First-principles data

| formula | symmetry | experiment | theory | result |
|---|---|---|---|---|
| Ca2Cu(PO4)2 | C2/m | - | r²SCAN+U | formation energy -2.75 eV per atom |
| Li3Ag2Ge3 | Pn-3m | - | r²SCAN | minimum Li–Ag interatomic distance 2.76 Å; minimum Li–Ge interatomic distance 2.76 Å; shortest Li–Li distance 2.76 Å |
| Sr6Au2In | Immm | - | r²SCAN | Bader partial charge averaged over Sr sites 1.12 e; Bader partial charge averaged over Au sites -1.86 e; Bader partial charge averaged over In sites -2.41 e |
| NaI3O8 | P-4 | - | r²SCAN | minimum I–O interatomic distance 1.79 Å; minimum Na–O interatomic distance 2.33 Å |
| TlAl3(BO3)4 | R32 | - | r²SCAN | 6s orbital population per Tl atom (occupied states) 0.8; VBM-referenced center of mass of the occupied Tl 6s partial DOS -5.59 eV; 6p orbital population per Tl atom (occupied states) 0.7; VBM-referenced center of mass of the occupied Tl 6p partial DOS -3.48 eV; 3p orbital population per Al atom (occupied states) 0.7; VBM-referenced center of mass of the occupied Al 3p partial DOS -4.53 eV |
| Sr2RhPd3Ga4 | P-4m2 | - | r²SCAN | stiffness coefficient c11 126 GPa; stiffness coefficient c12 69.0 GPa; stiffness coefficient c13 80.1 GPa; stiffness coefficient c33 115 GPa; stiffness coefficient c44 36.7 GPa; stiffness coefficient c66 31.0 GPa |
| PbSnTeO6 | P-31c | - | r²SCAN | 2p orbital population per O atom (occupied states) 5.0; VBM-referenced center of mass of the occupied O 2p partial DOS -3.02 eV |
| B1 plutonium monoantimonide | - | density 9.86 g/cm³ (fcc), bulk modulus 68 GPa | r²SCAN+rVV10 | elastic shear modulus 31.0 GPa; Young's modulus of elasticity 78.6 GPa; Poisson's ratio σ 0.27; volumetric mass density 9.61 g/cm3; bulk modulus B 56.0 GPa; universal anisotropy factor AU 3.0 |
| Ca2CoO4 | P21/c | - | r²SCAN+U shifted to the HSE06 gap | n∞ 2.07; high-frequency relative permittivity 4.30; real part of the complex refractive index at 589 nm 2.21; long-wavelength refractive-index anisotropy 0.112; birefringence at 589 nm 0.147; Abbe number (νd) 8.7 |
| Na3CuSe2 | R-3c | - | r²SCAN+rVV10 | 3d orbital population per Cu atom (occupied states) 9.8; VBM-referenced center of mass of the occupied Cu 3d partial DOS -1.48 eV; 4p orbital population per Se atom (occupied states) 5.2; VBM-referenced center of mass of the occupied Se 4p partial DOS -1.69 eV |
| CaAu3Ge2 | C2/m | - | r²SCAN | optical reflectivity R at 450 nm 57 %; optical reflectivity R at 550 nm 61 %; optical reflectivity R at 633 nm 61 %; optical reflectivity R at 650 nm 60 % |
| Hg4BeSe5 | I-4 | - | r²SCAN+rVV10 | K0 58 GPa |
| PtAg3 | P4/mmm | - | r²SCAN | real permittivity ε′ at 633 nm -11; absorptive part ε2 of the complex permittivity for 633 nm light 14 |
| Ba2InMoO6 | R-3m | - | HSE06 | calculated minimum vertical gap between the valence and conduction bands 1.60 eV |
| Sc2S3 | C2/c | - | r²SCAN | hole mass 4° off the c-axis 0.31 m0; hole effective mass along [010] 0.85 m0; mh* (4° from a*) 1.2 m0 |
| BaCaB2O5 | P21/c | - | r²SCAN | hole effective mass mh* at 7° from the (001) normal 3.2 m0; mh* (7° from a) 19 m0; hole effective mass along [010] 25 m0 |